First-principles data

Compound  Symmetry  Functional  Remark  Result  measured
TaNi3  P21/m  DFT-LDA  -  spin moment at the Ni site 0.00 μ_B  -
cubic Ni₂MnIn  Fm3̄m, no. 225  MS2  -  spin moment at the Ni site 0.68 μ_B; spin moment at the Mn site 3.74 μ_B  ordered moment 0.34 μB (for Ni, 15 K, XMCD), ordered moment 3.7 μB (for Mn, 15 K, XMCD)
γ′-Ni3Al  Pm-3m  revPBE  -  spin moment at the Ni site 0.28 μ_B  ordered moment 0.075 μB (cubic Cu3Au type (L1_2), for Ni, magnetisation)
olivine-type lithium nickel phosphate  -  vdW-DF-cx  -  spin moment at the Ni site 1.53 μ_B  ordered moment 2.2 μB (olivine, for Ni)
gamma-Ni₃₁Si₁₂  -  r2SCANh  -  spin moment at the Ni site 0.00 μ_B  -
cubic Heusler Ni₂MnGa  -  HSE06 hybrid DFT  -  spin moment at the Ni site 1.00 μ_B; spin moment at the Mn site 4.05 μ_B  ordered moment 0.24 μB (L2_1, for Ni, extrapolated to 0 K by fit, polarised neutron scattering), ordered moment 3.05 μB (for Mn, 220 K, powder neutron diffraction)
hexagonal dinickel phosphide (Ni₂P)  P6̄2m, no. 189  optB86b-vdW  -  spin moment at the Ni site 0.00 μ_B  -
rhombohedral nickel orthotellurate (Ni₃TeO₆)  R3, no. 146  RPBE  -  spin moment at the Ni site 1.52 μ_B  ordered moment 2.03 μB (for Ni, neutron powder diffraction)
Ba3NiSb2O9  P63mc  DFT-LDA  -  spin moment at the Ni site 1.36 μ_B  -
CdCl2-type NiI2  R-3m  vdW-DF-cx  -  spin moment at the Ni site 1.17 μ_B  ordered moment 1.6 μB (for Ni, 4.2 K, neutron diffraction)
cubic perovskite potassium nickel trifluoride  -  r2SCAN0  -  spin moment at the Ni site 1.77 μ_B  ordered moment 1.9 μB (perovskite, for Ni, neutron diffraction)
Heusler Ni2HfAl  Fm-3m  rev-vdW-DF2  -  spin moment at the Ni site 0.00 μ_B  -
hexagonal PrNi₅  P6/mmm, no. 191  rev-vdW-DF2  4f moments left out  spin moment at the Ni site 0.35 μ_B  -
C16 Zr₂Ni  I4/mcm, no. 140  PBE+D3  -  spin moment at the Ni site 0.00 μ_B  -
hexagonal Nd₃Ni₁₃B₂  P6/mmm, no. 191  DFT-LDA  4f moments left out  spin moment at the Ni site 0.15 μ_B  -
penroseite (nickel diselenide)  -  rev-vdW-DF2  -  spin moment at the Ni site 0.00 μ_B  -
inverse spinel nickel ferrite  Imma, no. 74  DFT (PBEsol)  -  spin moment at the Ni site 1.32 μ_B; spin moment at the Fe site 3.40 μ_B  NiFe2O4 (inverse spinel, Fd-3m): ordered moment 2.22 μB (for Ni, octahedral B site, neutron diffraction), ordered moment 4.73 μB (for Fe, octahedral B site, neutron diffraction)
α-NiS  P63/mmc  DFT (PBEsol)  -  spin moment at the Ni site 0.00 μ_B  ordered moment 1.7 μB (NiAs type, for Ni, low-temperature phase, approximate)
hexagonal Ni₂Mo₃O₈  P6₃mc, no. 186  r2SCAN+rVV10  -  spin moment at the Ni site 1.62 μ_B  ordered moment 1.47 μB (hexagonal, polar honeycomb M2Mo3O8 type, single crystal, for Ni, 2 K, single-crystal neutron diffraction)
rhombohedral nickel subsulfide (Ni₃S₂)  R32, no. 155  RPBE  -  spin moment at the Ni site 0.00 μ_B  -
antiperovskite MgNi₃C  -  HSE06 hybrid DFT  -  spin moment at the Ni site 0.25 μ_B  -
Li3NiCoMnO6  C2  HSEsol  -  spin moment at the Ni site 1.66 μ_B; spin moment at the Mn site 2.60 μ_B  -
nickel (Ni)  -  B3LYP  -  spin moment at the Ni site 0.88 μ_B  ordered moment 0.62 μB (for Ni, neutron scattering)
Ni2TiAl  Fm-3m  PBE0  -  spin moment at the Ni site 0.23 μ_B  -